Calculated properties

* Y2Pt3Cu (P63/mmc), Ta substituting for Y, 1 in 12: r2SCAN ΔE_sub 2.83 eV
* SrMg5 (P6/mmm), Ba substituting for Sr, 1 in 12: HISS near-Fermi-level density of states (DOS, window half-width ≈ 0.4 eV) 0.489 states/eV per atom
* Pt4 Sb1 Sr1 Zn1 (P-1), neutral platinum self-interstitial (Pt_i), 42-atom cell, chemical potentials of the pure elements: r2SCAN defect formation energy 2.32 eV
* Ag2 K1 Rb1 Te2 (P-3m1): MACE-MPA-0 (machine-learned potential) lowest zone-center optical phonon frequency (negative if imaginary) 28.73 1/cm
* CrMn2Ni (P4/mmm): PET-OMat-S (machine-learned potential) enthalpy of formation 0.00 eV atom⁻¹
* Fe1 Nb2 S6 (Cm): r2SCAN+D3(BJ) (remark: doubtful) effective mass of electrons 0.52 m₀
* (110) Cu1 Ga1 Zr1 surface (F-43m), 6.3-Å-thick slab: r2SCAN average nearest-neighbor distance 2.521 Å, z_max − z_min of the slab's atomic positions 4.279 Å, minimum nearest-neighbour distance 2.482 Å
* Fe3Pt6MnNi2 (C2/m): MACE-MPA-0 (machine-learned potential) (remark: not the ground state) bulk modulus B 200 GPa
* rutile GeO2 (P42/mnm), Ru substituting for Ge, 1 in 8: mBEEF calculated largest spacing between adjacent energy levels near the Fermi level 1.130 eV, calculated E_LUMO − E_HOMO 1.130 eV; vs observed: undoped GeO2 (rutile, P42/mnm): band gap 4.68 eV (10 K, optical absorption)
* RbKMgH4 (I4mm), (100) surface, 8.1 Å film: LDA electron affinity 0.63 eV
* (010) In3 Mg1 Sn2 surface (Cmmm), 21.4-Å-thick slab: HSE06 (remark: doubtful: it includes the strain energy of another functional's geometry) γ_surf 0.33 J/m2
* Al1 Fe1 Sc1 (Amm2), neutral scandium monovacancy (VSc) (next to 5 Al, 7 Fe and 4 Sc), supercell of 36 atoms: PBEsol near-Fermi-level density of states (DOS, window half-width ≈ 0.4 eV) 0.841 states/eV per atom, spin polarization near the Fermi level -15.55 %, total spin magnetic moment of the cell 14.82 μ_B, max. atomic spin moment ms 1.692 μ_B
* Pt4CuAl3 (Fmmm), (100) surface, 9.9 Å film: LDA (remark: doubtful) near-Fermi-level density of states (DOS, window half-width ≈ 0.2 eV) 0.383 states/eV per atom
* Al5 Sb3 Te3 (Pm): vdW-DF2 calculated largest spacing between adjacent energy levels near the Fermi level 0.843 eV, calculated E_LUMO − E_HOMO 0.843 eV
* (001) Al1 Cs1 Se2 surface (C2/c), 11.1-Å-thick slab: SOGGA valence band maximum below the vacuum level 5.06 eV
* As1 Bi1 Sc2 Zr2 (I4mm), lead dopant on a bismuth site (PbBi), substituted fraction x = 1/5: HSE06 ΔE_sub 0.50 eV